Calculated properties

Compound & Space group & System & Theory & Result & measured \\
\hline
monoclinic PbSnLa$_{4}$O$_{10}$ & P2/m & uniaxial ε_[010] = +4.5%, ε$_{⊥}$ = 0 & B3LYP & computed smallest direct gap 2.774 eV & - \\
LaF2I & R-3m & +1.5% biaxial strain in the (0001) plane & PBEsol+D3 & computed smallest direct gap 2.977 eV & - \\
cubic MgLi$_{2}$Si & F$\bar{4}$3m & - & HSE06 & computed smallest direct gap 2.619 eV & - \\
BaAgN & C2/c & - & PBEsol & computed smallest direct gap 0.268 eV & - \\
tetragonal SnHfCa$_{3}$O$_{7}$ & I4mm & - & evGW0@r2SCAN & computed smallest direct gap 5.620 eV & - \\
Rb2KCu3P2 & R-3m & - & HSE12 & computed smallest direct gap 2.367 eV; median energy of the optical transitions 4.837 eV & - \\
monoclinic Cd$_{4}$Pb$_{6}$Se$_{4}$TeS$_{5}$ & Pm & uniaxial ε_[100] = -4.5%, ε$_{⊥}$ = 0 & LDA & computed smallest direct gap 0.153 eV & - \\
rhombohedral CuAg$_{4}$Cl$_{5}$ & R3m & ε$_{biax}$ = +0.8% in the (0001) plane & PBEsol & computed smallest direct gap 0.273 eV & - \\
tetragonal Cu$_{2}$CaO$_{2}$ & I4$_{1}$/amd & at the lattice parameters of SrCu$_{2}$O$_{2}$ & PBEsol+U & computed smallest direct gap 1.658 eV & - \\
monoclinic C$_{6}$Cl$_{2}$N$_{2}$S$_{4}$ & P2$_{1}$/c & pressurized to 2 GPa & HISS & computed smallest direct gap 1.504 eV & - \\
C10H4N2S2 & P21/c & +2% biaxial strain in the (010) plane & r2SCAN+D3(BJ) & computed smallest direct gap 2.069 eV & - \\
tetragonal ordered In$_{0.8}$Ga$_{0.2}$N & I$\bar{4}$ & - & HSE06 & computed smallest direct gap 0.902 eV & In0.8Ga0.2N (alloy, P63mc): band gap = 0.98 eV (film, 10 K, photoluminescence) \\
Sr₂HFBr₂ & P4̄m2 & - & r2SCANh & computed smallest direct gap 5.335 eV & - \\
C6H3I2NSe3 & P-1 & - & LDA & computed smallest direct gap 0.486 eV & - \\
Al3Ga4N4P3 & Imm2 & +1.5% uniaxial strain along [010] & vdW-DF2 & computed smallest direct gap 0.277 eV & - \\
GeI4 & C2/c & - & TASK & computed smallest direct gap 2.810 eV & - \\
trigonal Sn$_{2}$Hf$_{2}$SSe$_{7}$ & P3m1 & - & HSE06 & computed smallest direct gap 1.599 eV & - \\
chalcopyrite-type ZnSiP$_{2}$ & - & ε$_{biax}$ = -2.4% in the (110) plane & HSE06 & computed smallest direct gap 1.667 eV; hole mass (harmonic mean over directions) 0.298 m_e; energy relative to the unstrained cell 13.96 meV/atom; mean in-plane stress, positive in tension -4.974 GPa & unstrained ZnSiP2 (I-42d): smallest direct gap = 2.96 eV (300 K, electroreflectance), hole mass = 0.4 m_e (300 K, Hall effect) \\
tetragonal K$_{2}$SCl$_{4}$Br$_{2}$ & I4/mmm & - & HSE06 & computed smallest direct gap 2.859 eV; hole mass (harmonic mean over directions) 1.337 m_e & - \\
monoclinic CaS$_{2}$O$_{5}$ & C2/c & at the lattice parameters of CaSe$_{2}$O$_{5}$ & HSE06 & computed smallest direct gap 5.250 eV & - \\
hexagonal BaGe$_{3}$O$_{4}$ & P$\bar{6}$2c & - & B3LYP & computed smallest direct gap 3.648 eV & - \\
triclinic ZnLi$_{2}$Br$_{2}$I$_{2}$ & P1 & uniaxial ε_[010] = +2%, ε$_{⊥}$ = 0 & r²SCAN & computed smallest direct gap 4.016 eV & - \\
trigonal HgSnSe$_{2}$ & P3m1 & - & PBEsol0 & computed smallest direct gap 0.956 eV & - \\
Li3AcAs2 & P-3m1 & - & HSE12 & computed smallest direct gap 1.673 eV; hole mass (harmonic mean over directions) 0.350 m_e & - \\